{"compound": "hexagonal Zn4InCrO7", "space_group": "P63/mmc, #194", "method": "r2SCAN meta-GGA", "max. atomic spin moment ms [μB]": 2.920}
{"compound": "Pb2ZrTiO6", "space_group": "P4/mmm", "method": "DFT (PBE)", "remark": "without LO-TO splitting", "maximum zone-center phonon frequency (no LO-TO splitting) [cm^-1]": 708}
{"compound": "tetragonal Ba2TiRuO6", "space_group": "P4/mmm, #123", "system": "+0.5% isotropic strain within the (100) plane", "method": "PET-OMat-S (machine-learned potential)", "cell volume per atom [Å^3/atom]": 13}
{"compound": "triclinic Cd4Si3GeN8", "space_group": "P1, #1", "system": "in the Zn4Si3GeN8 lattice", "method": "PBE0@PBE", "calculated direct gap Eg,dir [eV]": 4.530}
{"compound": "aluminium nitride", "observed": "AlN (F-43m): highest zone-centre phonon 646 cm⁻¹ (film, infrared spectroscopic ellipsometry)", "method": "PET-MAD-S 1.6 (machine-learned potential)", "remark": "without LO-TO splitting", "maximum zone-center phonon frequency (no LO-TO splitting) [cm^-1]": 733}
{"compound": "PbZnTe2", "space_group": "I4/mcm", "system": "at 3 GPa", "method": "DFT (PBEsol)", "cell volume per atom [Å^3/atom]": 26}
{"compound": "honeycomb sodium iridate", "system": "-1.2% [010] uniaxial strain", "method": "DFT (PBEsol)", "cell volume per atom [Å^3/atom]": 11}
{"compound": "cubic K2AgInBr6", "space_group": "Fm-3m, #225", "method": "PET-OMAD-S (machine-learned potential)", "Hill shear modulus [GPa]": 9.55, "Hill-averaged Young's modulus [GPa]": 25.73, "elastic stiffness c11 [GPa]": 48.08, "elastic stiffness c12 [GPa]": 18.01, "elastic stiffness c44 [GPa]": 6.99, "Hill-averaged Poisson ratio": 0.347}
{"compound": "orthorhombic LiYAgP2", "space_group": "Pmmm, #47", "method": "DFT (PBEsol)", "remark": "without LO-TO splitting", "maximum zone-center phonon frequency (no LO-TO splitting) [cm^-1]": 460}
{"compound": "tetragonal ScVHg", "space_group": "I4mm, #107", "method": "PET-OMat-S (machine-learned potential)", "remark": "not the ground state; without LO-TO splitting", "maximum zone-center phonon frequency (no LO-TO splitting) [cm^-1]": 221}
{"compound": "CsCl-type IrAl", "system": "at p = 6 GPa", "method": "DFT (PBE)", "intraband plasma frequency ωp (isotropic average) [eV]": 4.381, "bulk resistivity × MFP, directional mean [10⁻¹⁶ Ω m²]": 23.09}
{"compound": "cubic Gd3Pt4Ge4", "space_group": "I-43m, #217", "method": "PBE+U", "net spin moment [μ_B/atom]": 2.0}